HSE predicts that Sc2MnNi2 (#12) has a DOS near EF (about ±0.4 eV) of 0.470 states/eV per atom and a max. atomic spin moment ms of 4.177 μ_B.
mBEEF predicts that Sc_{La} in La2NiGa8 (#65) (on 1 of 6 sublattice sites) (remark: doubtful: it includes the strain energy of another functional's geometry) has a substitution energy E_sub of -0.08 eV.
HSE gives a neutral O vacancy in SrTeO4 (I41/a) (24-atom cell) a calculated largest Eg near the Fermi energy of 3.769 eV and a calculated HOMO-LUMO gap of 3.769 eV.
GGA-PBEsol predicts that CrAl (#129) has a DOS near EF (about ±0.2 eV) of 0.532 states/eV per atom and a mean magnitude of the group velocity on the Fermi surface of 3.408 10⁵ m/s.
r2SCAN+D3(BJ)-ATM predicts that BaTiO3 (#12) has a volume per atom of 16.3 A^3/atom. When BaTiO3 (R3m) is measured, the volume is 12.84 Å³/atom (diffraction).
r2SCAN+rVV10 gives an atomically thin sheet of CoSb2O3Br2 (#2) (2 monolayers) (remark: not the ground state) an EA of 4.00 eV.
GGA-PBEsol predicts that a (110) slab of NbWO4 (#109) (4.9 Å thick) has a DOS near EF (about ±0.2 eV) of 0.172 states/eV per atom.
LDA gives an atomically thin sheet of PbAt2 (#166) (2 monolayers) a CBM effective mass of 0.18 m_0.
PET-OMAD-S (machine-learned potential) predicts that In3Al2PN3As (#6) has an E_f of -0.22 eV atom⁻¹.
vdW-DF-cx gives P_{Se} (site 1 of 4) in TaMoS2Se2 (#156) (on 1 of 12 sublattice sites) (remark: doubtful: it includes the strain energy of another functional's geometry) a substitution energy E_sub of 1.32 eV.
TM predicts that Cs5AgBr4 (#139) has a hole effective mass mh* harmonically averaged over directions of 0.685 m_0.
RS-DDH predicts that Ti_{Sc} in ScOF (#70) (on 1 of 8 sublattice sites) (remark: doubtful) has a calculated largest Eg near the Fermi energy of 4.102 eV.
DD-r2SCANH gives S substituting for Se in SrCuSeF (P4/nmm) (1 in 8) a calculated largest Eg near the Fermi energy of 3.141 eV and a calculated HOMO-LUMO gap of 3.141 eV. In the lab, SrCuSeF (P4/nmm) shows an optical gap of 2.8 eV (at an unstated temperature, by optical transmission, on a film).
LDA gives a (110) slab of Zr2Ag3 (#139) (7.1 Å thick) a DOS near EF (about ±0.2 eV) of 0.976 states/eV per atom.
HSE06+D3(BJ) gives an atomically thin sheet of InGa2TeSe2 (#8) (2 monolayers) (remark: doubtful) an EA of 3.73 eV.
r²SCAN gives Au substituting for Hg in Cd3HgS3Se (Cm) (1 in 4) (remark: doubtful: the moment doesn't fit the electron count, so bands are partly filled on this k-mesh) a net magnetic moment of the simulation cell (spin only) of 0.773 μ_B and a max. atomic spin moment ms of 0.191 μ_B.
vdW-DF-cx predicts that Cl_{S} (site 6 of 6) in Mo3ReS6Te2 (#1) (on 1 of 12 sublattice sites) (remark: doubtful: it includes the strain energy of another functional's geometry) has a substitution energy E_sub of 0.71 eV.
HISS+SOC gives the (100) surface of Sc2Ga3AlN6 (C2/m) (4.5 Å film) an EA of 2.49 eV.
GGA-PBEsol gives HfCrRuAl (#216) a lattice constant a of 6.226 angstrom, a mass per unit volume of 9.867 g/cc, an avg. NN distance rNN of 2.696 angstrom and a separation of the closest pair of atoms of 2.696 angstrom.
vdW-DF2 predicts that TiS (#194) has a volume per atom of 16.3 A^3/atom. In experiments on TiS (P63/mmc), the volume is 15.18 Å³/atom (diffraction).
HSE predicts that ordered Si0.5Ge0.1Sn0.4 (#44) has a calculated largest Eg near the Fermi energy of 0.516 eV and a calculated HOMO-LUMO gap of 0.516 eV.
GGA-PBEsol predicts that a (010) slab of BaSi2 (#12) (6.3 Å thick) has an avg. NN distance rNN of 2.629 angstrom, a slab thickness d between the centres of the outermost atoms of 4.848 angstrom and a separation of the closest pair of atoms of 2.315 angstrom.
r²SCAN gives neutral O_{i} in K3TiTa2O9 (#164) (30-atom simulation cell) a DOS near EF (about ±0.4 eV) of 0.230 states/eV per atom.
LDA gives a (11-20) slab of RbLi2SbBr6 (#148) (10.3 Å thick) a calculated direct band gap of 2.557 eV.
mBEEF gives a (010) slab of AgInZrTe3 (#11) (4.1 Å thick) (remark: doubtful: it includes the strain energy of another functional's geometry) an E_surf of 0.15 J m-2.
HSE predicts that the (110) surface of La2Ni3Si2 (C2/m) (10.4 Å film) has a DOS near EF (about ±0.2 eV) of 0.436 states/eV per atom.
PBEsol+D3 gives GeBiTe3 (#162) an ω_max(Γ) of the simulation cell of 286.3 cm⁻¹.
GGA-PBEsol predicts that La3P2 (R-3m) has an elastic stiffness constant C33 of 56.89 GPa, an elastic stiffness constant C44 of 0.99 GPa and a VRH Poisson's ratio of 0.391.
LDA+SOC predicts that Ge_{In} in UNi4In (#216) (on 1 of 4 sublattice sites) (remark: doubtful) has a net magnetic moment of the simulation cell (spin only) of 0.644 μ_B.
MS-PBEl predicts that PrCo2Si2 (I4/mmm) has a DOS near EF (about ±0.2 eV) of 2.064 states/eV per atom, a spin polarization around the Fermi energy of 11.88 % and a max. atomic spin moment ms of 0.105 μ_B.
SCAN+rVV10 predicts that V6MoFe (#200) has a DOS near EF (about ±0.4 eV) of 1.037 states/eV per atom.
HSE predicts that Sb_{Si} in monoclinic Cu2SiS3 (#9) (on 1 of 6 sublattice sites) has a substitution energy E_sub of 2.53 eV.